First-principles data

| formula | space group | system | functional | remark | result | experiment |
|---|---|---|---|---|---|---|
| BaSr2TiSn2O9 | P3m1 | - | rigid-ion Morse (force field) | without LO-TO splitting | highest zone-center phonon 829 cm⁻¹ | - |
| Mg2GeSiAs4 | I-4 | - | r²SCAN | - | density 3.880 g/cm³; mean distance to the nearest neighbour 2.433 Å; lattice constant a 5.939 Å; lattice constant c 10.90 Å; mean distance from the As site to its 4 nearest neighbours 2.507 Å | - |
| La6InAgZn4 | I4/mmm | +2.4% uniaxial strain along [001] | PBEsol | - | volume 26.2 Å³ per atom | - |
| cubic strontium ferrate(IV) | - | +1.5% uniaxial strain along [001] | HISS | - | magnetic moment 0.80 μB per atom | unstrained SrFeO3 (Pm-3m): saturation moment per atom 0.7 μB (in a saturating field, 4 K, pulsed-field magnetization along [111]) |
| Zr2Nb2CoIrSi4 | C222 | - | r²SCAN | - | density of states within about 0.2 eV of the Fermi level 0.718 states/eV per atom; spin polarisation near the Fermi level 2.63 %; largest spin moment on one atom 1.495 μB | - |
| ZrMoZn6 | P4/mmm | - | HISS | - | density of states within about 0.2 eV of the Fermi level 0.438 states/eV per atom | - |
| CdMnSe2 | Pmm2 | - | r²SCAN | not the ground state | electron effective mass 0.09 electron masses | - |
| W2STeSe2 | Cm | - | vdW-DF2 | - | electron effective mass 0.61 electron masses | - |
| Pt3Cu2 | R-3m | at 4 GPa | PBEsol | without LO-TO splitting | highest zone-center phonon 256 cm⁻¹ | - |
| LaNiO4 | P-1 | -1% uniaxial strain along [001] | PBEsol | - | longest distance from La to its first shell of neighbours 2.552 Å; mean transverse strain 0.377 % | - |
| TiV2Ru | F-43m | - | r²SCAN | - | formation energy -0.31 eV per atom | - |
| GaAlB2N4 | Pm | - | optB88-vdW | - | theoretical smallest direct gap 4.132 eV | - |